{"compound": "lithium magnesium fluoride (LiMg₂F₅)", "space_group": "Pmn2₁, No. 31", "method": "DFT (r2SCAN)", "calculated density [g/cm3]": 2.95, "energy relative to competing phases [meV atom⁻¹]": 20, "E_coh [eV atom⁻¹]": 4.82}
{"compound": "MgCo6P4", "space_group": "P-6m2", "method": "DFT (r2SCAN)", "atomic volume [Å³ per atom]": 11, "experimental value": "volume 11.62 Å³/atom (diffraction)"}
{"compound": "lithium bismuth oxide (LiBi₃O₆)", "space_group": "R3, No. 146", "system": "(011̄2) surface", "method": "r²SCAN+rVV10", "surface energy σ [J m⁻²]": 0.7}
{"compound": "praseodymium iron cobalt silicide (Pr₂FeCoSi₆)", "space_group": "Cm, No. 8", "method": "DFT (r2SCAN)", "calculated density [g/cm3]": 5.69, "energy relative to competing phases [meV atom⁻¹]": 41, "density of states at the Fermi level [per eV per atom]": 0.32}
{"compound": "NV⁻ in 3C-SiC", "method": "PBE (216 sites)", "D [MHz]": 969.7, "rhombic fine-structure parameter E [MHz]": 2.02, "isotropic hyperfine coupling of ¹³C at C1 [MHz]": 53.0, "anisotropic HFCC b of ¹³C at C1 [MHz]": 21.7}
{"compound": "indium tin iodide (In₃SnI₅)", "space_group": "P3̄m1, No. 164", "system": "(101̄0) surface", "method": "r²SCAN+rVV10", "remark": "perhaps lowered by a distortion", "surface energy σ [J m⁻²]": 0.1}
{"compound": "LaZn3P3", "space_group": "Pnma", "method": "r²SCAN+rVV10", "calculated density [g/cm3]": 5.26, "energy relative to competing phases [meV atom⁻¹]": -53, "E_coh [eV atom⁻¹]": 3.60}
{"compound": "lanthanum copper germanide (La₃Cu₄Ge₄)", "space_group": "Immm, No. 71", "method": "DFT-PBEsol", "atomic volume [Å³ per atom]": 20}